DFT results

| Crystal | Space group | Functional | Remark | Result | observed |
|---|---|---|---|---|---|
| GdCu | Cmcm, #63 | r2SCAN | - | maximum on-site magnetic moment 7.21 μ_B; Js 0.00 T; Fermi-level spin polarization magnitude 0.0 %; energy gain of the FM state over the most stable alternative spin configuration -23 meV per magnetic atom | - |
| CsNiAs | Pnma, #62 | r2SCAN | the magnetic order is undecided | maximum on-site magnetic moment 0.29 μ_B; Js 0.00 T; Fermi-level spin polarization magnitude 0.0 %; energy gain of the FM state over the most stable alternative spin configuration -1 meV per magnetic atom | - |
| NaHf4PtPb2 | I4/mcm | r2SCAN | - | maximum on-site magnetic moment 0.05 μ_B; Js 0.02 T; Fermi-level spin polarization magnitude 2 % | - |
| Co2HfGa | Fm-3m | r2SCAN | - | maximum on-site magnetic moment 1.21 μ_B; Js 0.00 T; Fermi-level spin polarization magnitude 0.0 %; energy gain of the FM state over the most stable alternative spin configuration -54 meV per magnetic atom | saturation moment per atom 0.135 μB (L2_1) |
| GdRu3Si2 | P6/mmm, #191 | r2SCAN | - | maximum on-site magnetic moment 7.15 μ_B; Js 0.72 T; Fermi-level spin polarization magnitude 27 %; energy gain of the FM state over the most stable alternative spin configuration 62 meV per magnetic atom | - |
| Sr3EuRhO6 | R-3c | r2SCAN | - | maximum on-site magnetic moment 6.05 μ_B; Js 0.00 T; energy gain of the FM state over the most stable alternative spin configuration -3 meV per magnetic atom | - |
| CeEuRu6B4 | Pmmm | r2SCAN | - | maximum on-site magnetic moment 6.61 μ_B; Js 0.44 T; Fermi-level spin polarization magnitude 28 %; energy gain of the FM state over the most stable alternative spin configuration 9 meV per magnetic atom | - |
| LaYNi3 | R-3m, #166 | PBE | - | maximum on-site magnetic moment 0.21 μ_B; Js 0.00 T; Fermi-level spin polarization magnitude 0.0 %; energy gain of the FM state over the most stable alternative spin configuration 0.0 meV per magnetic atom | - |
| U2SiAs | Cmcm | r2SCAN | - | maximum on-site magnetic moment 2.40 μ_B; Js 0.00 T; Fermi-level spin polarization magnitude 0.0 %; energy gain of the FM state over the most stable alternative spin configuration -9 meV per magnetic atom | - |
| CaNi | Pm-3m, #221 | r2SCAN | - | maximum on-site magnetic moment 0.52 μ_B; Js 0.06 T; Fermi-level spin polarization magnitude 44 %; energy gain of the FM state over the most stable alternative spin configuration 3.8 meV per magnetic atom | - |
| CaNdNi2 | R3m, #160 | r2SCAN | 4f moments left out; the magnetic order is undecided | maximum on-site magnetic moment 0.37 μ_B; Js 0.01 T; Fermi-level spin polarization magnitude 11 %; energy gain of the FM state over the most stable alternative spin configuration -2 meV per magnetic atom | - |
| Ba3AsO | Cmcm | r2SCAN+rVV10 | - | maximum on-site magnetic moment 0.07 μ_B; Js 0.07 T; Fermi-level spin polarization magnitude 36 % | - |
| Tl2Mn2O7 | Fd-3m, #227 | r2SCAN+U | - | maximum on-site magnetic moment 2.70 μ_B; Js 0.57 T; energy gain of the FM state over the most stable alternative spin configuration 19 meV per magnetic atom | ordered moment 2.5 μB (polycrystal, for Mn, 50 K, neutron powder diffraction), saturation magnetisation 0.4 T |
| NpCu4Al8 | I4/mmm, #139 | r2SCAN | - | maximum on-site magnetic moment 3.68 μ_B; Js 0.00 T; Fermi-level spin polarization magnitude 0.0 %; energy gain of the FM state over the most stable alternative spin configuration -10 meV per magnetic atom | - |
| V5Si3 | P63/mcm | r2SCAN | - | maximum on-site magnetic moment 1.06 μ_B; Js 0.40 T | - |
| ThV2Si2 | I4/mmm | r2SCAN | - | maximum on-site magnetic moment 1.21 μ_B; Js 0.00 T; Fermi-level spin polarization magnitude 0.0 %; energy gain of the FM state over the most stable alternative spin configuration -23.6 meV per magnetic atom | - |
| ZrNbCo2As2 | P21/m, #11 | r2SCAN | - | maximum on-site magnetic moment 0.81 μ_B; Js 0.14 T; Fermi-level spin polarization magnitude 15 %; energy gain of the FM state over the most stable alternative spin configuration 8 meV per magnetic atom | - |